Crystal	Space group	System	Method	Remark	Result	observed
YCI	C2/m	-	PBE+D3(BJ)	-	volume 24 Å3/atom	volume = 24.03 Å³/atom (diffraction)
InGaS2	R3m	-	PBE+D3(BJ)	-	unit-cell edge length a 3.724 Å; lattice parameter c 23.69 Å	-
Ge3Si3C2	P3m1	-	MS2	-	density of states within about 0.4 eV of the Fermi energy 0.106 states/eV per atom	-
MgZnO2	C2/m	N-on-O substitution (next to 3 Mg and 3 Zn), 1/16 substitution	LDA	-	net μ_spin per cell 1 Bohr magnetons; largest on-site spin moment 0.444 Bohr magnetons	-
(11-20) rhombohedral GeTe surface	-	thickness t = 12.7 Å	PBE	-	surface energy γ 0.2 J/m^2	-
Al4P3N	-	two-dimensional (2D) nanosheet	HSE06	-	calculated electronic band gap 2.1 eV	-
BaPbO3	Imma	neutral vacant Pb site, 30 atoms per supercell	PBEsol	-	net μ_spin per cell 4 Bohr magnetons; largest on-site spin moment 0.469 Bohr magnetons	-
Th3Si2	P4/mbm	-	SevenNet-0 (machine-learned potential)	-	E_f -0.6 eV atom⁻¹	formation enthalpy = -284.9 kJ/mol (tetragonal, 298 K)
4H-NbSe2	P-6m2	two-dimensional (2D) nanosheet, 3L	PBE+D3(BJ)	doubtful: differences from other cells or methods may come from unequal k-meshes, smearings or other settings	energy of cleavage 0.6 J/m^2	-
BaSr2HfTi2O9	P-3m1	-	SevenNet-l3i5 (machine-learned potential)	doubtful: the cell and its end members may not have kept one structure	energy of mixing ΔE_mix (reference states: Ba3HfTi2O9 and Sr3HfTi2O9, both in space group P-3m1) 4.047 meV atom⁻¹	-
KNdTe2	R-3m	-	PBEsol	-	calculated electronic band gap 0.0 eV	-
Mg3ZnCd2S3Se3	P31m	-	r2SCAN+D3(BJ)-ATM	-	volume 24 Å3/atom	-